Calculated properties

Crystal & Space group & Case & Method & Remark & Result & lab value \\
\hline
gas-phase dissociative ionization e⁻ + AlMe2(OSiMe3) → AlMe(OSiMe3)⁺ (rearranged) + CH3 + 2 e⁻ & - & - & r2SCAN-D4//ωB97X-D3(BJ) & not checked against measurements & thermochemical threshold energy at 0 K 9.45 eV & - \\
amorphous oxide with a metal composition of In:Ga:Zn = 2:2:1 & - & O atom (bonded to 2 In and 1 Ga; 3.17 Å from the defect) at interstitial H (charge +1; as a hydroxyl; nearest metals Ga at 2.4 Å, Ga at 2.4 Å, In at 2.9 Å, In at 3.1 Å and Ga at 3.1 Å) & HSE06 on r2SCAN geometries & such values missed their lab check; a learned potential made the glass & quadrupole coupling C_Q of ¹⁷O -4.08 MHz & - \\
bare (111)-oriented copper surface & - & ordered monolayer of the phosphonic acid C6H7O3P (R-PO(OH)2 → RPO3* + H2, R = phenyl), 3.64 molecules per nm², 1 per cell & optB88-vdW on rev-vdW-DF2 geometries & this kind of calculation missed its lab check; such changes were mostly too negative; noisy by about 0.05 eV & change in work function on coating -0.77 eV & - \\
gas-phase dissociative ionization e⁻ + Hdmamp → (CH3)2NCHC(CH3)2OH⁺ + H + 2 e⁻ & - & parent molecule: 1-dimethylamino-2-methyl-2-propanol & PBE0-D3(BJ)//ωB97X-D3(BJ) & - & thermochemical threshold energy at 0 K 8.96 eV & - \\
silicon oxidation by aqueous H$_2$O$_2$ in the cluster approximation (Si-Si bond of Si(SiH$_3$)$_2$F-SiH$_3$) & - & 3 further explicit waters, etchant at 1 mol/L, multistep oxidation & ωB97M-V/C-PCM//B3LYP-D4 & this method missed its lab check; in ωB97M-V/SMD it lies below a neighboring minimum, so is no barrier from that side & Gibbs energy of the first transition state relative to the separated reactants (Si-O forms and H transfer, 25 °C) 50.1 kJ/mol & - \\
gas-phase reaction e + BCl(NH$_2$)$_2$ → B(NH$_2$)$_2$ + Cl⁺ + 2e & - & - & CCSD(T)//ωB97X-D3(BJ) & not checked against measurements & thermochemical threshold energy at 0 K 18.19 eV & - \\
non-crystalline HfO$_2$ with 6.7 surface OH groups per square nanometer & - & reaction O-H* + HfCp(NMe2)3 → O-Hf(C5H5)(NMe2)2* + HNMe2 (HfCp(NMe2)3 = (cyclopentadienyl)tris(dimethylamido)hafnium) at a full inhibitor layer of methanesulfonic acid (bound by MeSO3H + OH* → CH3SO3* + H2O; 4.2 per nm²), less one molecule per cell,, 1.19 nm² cell & r2SCAN+rVV10 & not checked against measurements; a spectator ligand has slipped on or left its metal; one patch of a glass that a learned potential made; the reference layer relaxed to a lower form & reaction energy (from the separated reactants to the adsorbed products) 0.58 eV & - \\
amorphous Si3N4 with 4.3 NH2 and 4.3 NH per nm² & - & reaction [C2H3O2]* + Mo(C6H6)2 → [C2H3O2]Mo(C6H6)* + C6H6 at a full inhibitor layer of acetic acid (bound by AcOH + NH2* → C2H3O2* + NH3; 4.3 per nm²), 1.16 nm² cell, gas at 10 Pa & transition-state theory on HSE06-D3(BJ)//r2SCAN+rVV10 & not checked against measurements; a structure isn't fully relaxed; from a constrained structure, not a true saddle; its edge-sharing tetrahedra may be unusually reactive; one patch of a glass that a learned potential made; the product can fall back, so it assumes a further step that takes 1 s; the slab has a lower form; the true top may be higher; with estimated vibrations & log10 of the net rate per site in s⁻¹, ignoring competing reactions (150 °C) -15.1; log10 of the net rate per site in s⁻¹, ignoring competing reactions (250 °C) -12.3; log10 of the net rate per site in s⁻¹, ignoring competing reactions (350 °C) -9.9 & - \\
Al & Fm$\bar{3}$m, cubic & under a constant hydrostatic pressure of 4 GPa, in tension along [111], other stresses relaxed, stress and strain counted from the hydrostatic state & r2SCAN & past the first instability in r2SCAN & true tensile stress (at 32.5% tensile strain) 15.7 GPa & - \\
gas-phase reaction SnMe3(NMe2) → SnHMe3 + MeN=CH2 & - & - & transition-state theory on PBE0-D3(BJ) & not checked against measurements & log10 of the high-pressure rate constant in s⁻¹ (200 °C) -14.4; log10 of the high-pressure rate constant in s⁻¹ (300 °C) -9.5; log10 of the high-pressure rate constant in s⁻¹ (400 °C) -6.1 & - \\
zinc-blende GeSi & F-43m & Nb on Si's site, ordered model, charge -1, 2 unpaired electrons, no free-carrier scattering, 1e20 defects/cm³ & PBEsol (partly with r2SCAN force constants) + T-matrix and Boltzmann transport & the same calculation in r2SCAN missed its lab check on dopants that give free carriers; leaves out scattering by the defect's spin or reorientation; from a small supercell, whose images affect the defect strongly; the real, disordered material conducts heat much less well & mean phonon-defect scattering rate (0.5 THz) 0.067 ns⁻¹; mean phonon-defect scattering rate (1 THz) 1.4 ns⁻¹; mean phonon-defect scattering rate (1.5 THz) 40 ns⁻¹; mean phonon-defect scattering rate (2 THz) 120 ns⁻¹; mean phonon-defect scattering rate (3 THz) 98 ns⁻¹; mean phonon-defect scattering rate (4 THz) 85 ns⁻¹ & - \\
Si & - & substitutional H impurity ($\mathrm{H_{Si}}$), in the growth that favours it most, with chemical potentials relative to the elements of -0.71 eV for H and 0 eV for Si & r2SCAN with HSE06 band edges & not converged with the cell's size; not checked against measurements & formation energy with Fermi level at valence band top (charge +1) 3.75 eV & - \\
amorphous SiO2 with 4.1 OH per nm² & - & reaction O-[C4H12NSi]* + Zr(NMe2)4 → O-Zr(NMe2)3* + [C4H12NSi]NMe2 (Zr(NMe2)4 = tetrakis(dimethylamido)zirconium) at a full inhibitor layer of bis(dimethylamino)dimethylsilane (bound by SiMe2(NMe2)2 + H* → SiC4H12N* + C2H7N; 2.1 per nm²), less one molecule per cell,, 1.45 nm² cell, gas at 10 Pa & transition-state theory on optB88-vdW//r2SCAN+rVV10 & not checked against measurements; one patch of a glass that a learned potential made; the reference layer relaxed to a lower form; the slab has a lower form; with estimated vibrations & log10 of the net rate per site in s⁻¹, ignoring competing reactions (150 °C) -10.2; log10 of the net rate per site in s⁻¹, ignoring competing reactions (250 °C) -9.3; log10 of the net rate per site in s⁻¹, ignoring competing reactions (350 °C) -8.6 & - \\
surface reaction Al(CH$_3$)$_3$F(ads) + MoF$_4$(ads) → Al(CH$_3$)$_2$F(ads) + Mo(CH$_3$)F$_4$(ads) on Mo(110) & - & - & harmonic transition-state theory on optB88-vdW//rev-vdW-DF2 & the same calculation in rev-vdW-DF2 missed its lab check on barriers; a pose with a barely broken bond is lower & log10 of the backward rate constant in s⁻¹ (300 °C, per site at unit coverages) 1.5 & - \\
NZr & Fm$\bar{3}$m, cubic & neutral N vacancy ($\mathrm{V_{N}}$), rich limits set by the pure elements or spontaneous vacancies, ignoring other compounds & optB86b-vdW on r2SCAN geometries & not checked against measurements & formation energy (Zr-rich) 0.00 eV; formation energy (N-rich) 2.82 eV & - \\
bare (100) face of TiN & - & C atom (bonded to 4 C) of intact adsorbed tBuCOOH, coverage 0.86 per nm² & PBEsol ΔSCF on r2SCAN+rVV10 geometries & not checked against measurements; at best metastable, as a reacted form is lower; the hole is probably overscreened in this small cell & core-level C 1s binding-energy shift (relative to C bonded to 4 C in gaseous tBuCOOH, after adding the adsorbate-free surface's work function) -2.32 eV & - \\
La$_3$N$_6$V$_2$ & I4/mmm, tetragonal & - & r2SCAN & - & lattice constant a 3.899 Å; lattice constant c 20.020 Å & a = 3.905, c = 20.215 Å (diffraction) \\
InGaZnO$_4$ with an amorphous structure & - & O atom (bonded to 1 In, 1 Ga and 1 Zn; 2.87 Å from the defect) at an O vacancy (charge 0; the missing O was bonded to 2 In, 1 Ga and 1 Zn; nearest metals Ga at 1.4 Å, In at 2.0 Å, Zn at 2.5 Å, In at 2.7 Å and Zn at 3.2 Å) & r2SCAN & such values missed their lab check; a learned potential made the glass & quadrupole coupling C_Q of ¹⁷O 5.09 MHz; field-gradient asymmetry η 0.26 & - \\
Cl-covered Ag(111) at a coverage of 1.2 Cl atoms/nm², starting from the clean surface & - & 0.86 nm² cell & r2SCAN+rVV10 & from a provisional projection & mean Cl-Ag ICOHP (added Cl bonded to 3 Ag, in an fcc hollow) -0.89 eV; mean Cl-Ag bond order ICOBI (added Cl bonded to 3 Ag, in an fcc hollow) 0.14 & - \\
the gas-phase reaction GeH3(CF3) → GeH2 + CHF3 & - & - & PBE0-D3(BJ) & - & magnitude of the transition state's imaginary frequency 1047 cm-1; Ge-H distance in the transition state (breaking bond) 1.559 Å; Ge-C distance in the transition state (breaking bond) 2.440 Å; C-H distance in the transition state (forming bond) 1.585 Å & - \\
loss of Cl⁻ from WCl$_4$ on gas-phase electron attachment to leave neutral WCl$_3$ & - & - & r2SCAN-D4//ωB97X-D3(BJ) & not checked against measurements & thermochemical threshold energy at 0 K 0.45 eV & - \\
electron-impact ion-pair formation from gas-phase SiCl$_3$(NSi$_2$H$_6$) yielding SiCl$_3$⁻ and rearranged NSi$_2$H$_6$⁺ & - & - & ωB97M-V//ωB97X-D3(BJ) & not checked against measurements & thermochemical threshold energy at 0 K 7.72 eV & - \\
Er-doped monoclinic Hf$_{0.5}$Zr$_{0.5}$O$_2$ (P21/c) with Er on 6.25% of cation sites and charge-compensating vacancies on 1.56% of O sites & - & clamped to the polar phase's (001) plane at +2% biaxial strain, in its own lowest orientation, one quasi-random Hf15Zr15Er2O63 cell & HSE06 on r2SCAN+rVV10 geometries & not checked against measurements; 4f levels left out & calculated band gap (counting any defect levels) 5.20 eV & - \\
non-crystalline Al$_2$O$_3$ with 7.2 surface OH groups per square nanometer & - & reaction [C2H5O]* + Mo(NtBu)2(NMe2)2 → NMe2* + [C2H5O]Mo(NtBu)2(NMe2) (Mo(NtBu)2(NMe2)2 = bis(tert-butylimido)bis(dimethylamido)molybdenum) at a full inhibitor layer of ethanol (bound by EtOH + OH* → C2H5O* + H2O; 5.4 per nm²), less one molecule per cell,, 1.11 nm² cell, gas at 10 Pa & transition-state theory on HSE06-D3(BJ)//r2SCAN+rVV10 & not checked against measurements; from a constrained structure, not a true saddle; in the adsorbed product the ligand only bridges to the surface; one patch of a glass that a learned potential made; the constraint may raise the top; the slab has a lower form; with estimated vibrations & log10 of the reverse rate constant in s⁻¹ (250 °C) 7.1 & - \\